## Co2Al5 [R-3m], spins alternating (11-20) planes
PBEsol results
volume per atom: 13.7 A^3/atom
experimental value: Co2Al5 (P63/mmc): volume 13.67 Å³/atom (diffraction)

## monoclinic C₈H₄As₂ [P2₁/c, no. 14]
HSE06+D3 results
volume per atom: 15.8 A^3/atom

## Ba2CuO3 [Immm], -1.2% uniaxial strain along [010]
PBEsol results
volume per atom: 16.5 A^3/atom

## Bi4Se3Te3 [R3m], +0.8% uniaxial strain along [11-20]
HSE06+D3 results
volume per atom: 31.7 A^3/atom

## La4RuAu3 [Pmm2]
HSE06 results
volume per atom: 26.8 A^3/atom

## tetragonal AuCuSr₄As₂ [P4/mmm, no. 123], 100% unlike-species pairs, P4/mmm ordering
r2SCAN results
volume per atom: 27.2 A^3/atom

## cubic PbCsBr₃ [Pm3̄m, no. 221], [110] axis strained uniaxially by +1%
SCAN results
volume per atom: 41.5 A^3/atom
experimental value: unstrained PbCsBr3 (Pm-3m): volume 40.45 Å³/atom (diffraction)

## rhombohedral In₂Hf₂C [R3̄m, no. 166], -1.5% isotropic strain within the (0001) plane
PET-OMat-S (machine-learned potential) results
volume per atom: 19.2 A^3/atom

## trigonal PdCo₂Fe [P3m1, no. 156]
PET-OMat-S (machine-learned potential) results
volume per atom: 12.4 A^3/atom

## tetragonal Ga₅CoDy [P4/mmm, no. 123]
PET-OMat-S (machine-learned potential) results
volume per atom: 17.4 A^3/atom

## orthorhombic Hg₄PbS₃Se₂ [Imm2, no. 44]
HSE06 results
volume per atom: 29.1 A^3/atom

## orthorhombic Bi₂PbCa₄O₂ [Pmm2, no. 25]
SevenNet-0+D3(BJ) (machine-learned potential) results
volume per atom: 24.4 A^3/atom

## monoclinic SnSc₆GeS₄ [C2/m, no. 12], [010] axis strained uniaxially by +1%
SevenNet-0 (machine-learned potential) results
volume per atom: 19.8 A^3/atom

## orthorhombic CCl₂F₃I [Cmce, no. 64]
SevenNet-l3i5+D3(BJ) (machine-learned potential) results
remark: doubtful: it relaxed to a cell whose proportions differ from the given one's by over 8%
volume per atom: 20.8 A^3/atom

## triclinic C₁₄N₂H₆TeSe [P1, no. 1]
rVV10 results
remark: doubtful: the cell isn't fully relaxed
volume per atom: 12.0 A^3/atom

## monoclinic Ge₃Sn₃Se₄Te₂ [C2/m, no. 12]
r2SCAN results
volume per atom: 27.0 A^3/atom

## CsCl-type RuHf, [111] axis strained uniaxially by +1.5%
PBEsol results
volume per atom: 16.5 A^3/atom
experimental value: unstrained RuHf (Pm-3m): volume 16.77 Å³/atom (diffraction)

## rhombohedral AlBAs₂ [R3m, no. 160]
r2SCAN results
volume per atom: 18.2 A^3/atom

## tetragonal Pb₄HgSe₄Te [I4mm, no. 107]
PBEsol results
volume per atom: 28.5 A^3/atom

## triclinic C₆H₁₄F₂N₂O₁₀Sn₂ [P1̄, no. 2]
rVV10 results
volume per atom: 9.7 A^3/atom
experimental value: volume 9.83 Å³/atom (diffraction)

## LaKSeTe [R3m]
TPSS results
volume per atom: 36.1 A^3/atom

## trigonal Zr₃SSe₃Te₂ [P3m1, no. 156]
rev-vdW-DF2 results
volume per atom: 26.3 A^3/atom

## cubic AlCoNbLi [F4̄3m, no. 216]
PBEsol results
volume per atom: 12.9 A^3/atom

## orthorhombic Si₂CGe [Pmc2₁, no. 26], -1% isotropic strain within the (100) plane
r2SCAN results
volume per atom: 14.8 A^3/atom

## monoclinic Hg₂MgSTe₂ [Cm, no. 8], 2 GPa
HSE06 results
volume per atom: 29.9 A^3/atom

## trigonal FeBaS₂O₈ [P3̄m1, no. 164], [0001] axis strained uniaxially by -0.75%
PET-OMat-S (machine-learned potential) results
volume per atom: 15.1 A^3/atom

## trigonal Al₃InP₃As [P3m1, no. 156]
r2SCAN results
volume per atom: 22.3 A^3/atom

## tetragonal TiHfSr₂O₆ [P4/mmm, no. 123], 2.5 GPa
r²SCAN+D3(BJ)-ATM results
volume per atom: 12.7 A^3/atom

## tetragonal ZnCdTe₂ [P4/mmm, no. 123]
PBEsol results
volume per atom: 25.1 A^3/atom

## CoPdAu2Sn4 [C2/m], -0.8% biaxial strain in the (100) plane
PBEsol results
volume per atom: 19.7 A^3/atom

## tetragonal InVHf₂ [P4/mmm, no. 123]
r2SCAN results
volume per atom: 19.6 A^3/atom

## triclinic Sn₄Au₅AgSb₄ [P1̄, no. 2], 2 GPa
SOGGA results
volume per atom: 22.9 A^3/atom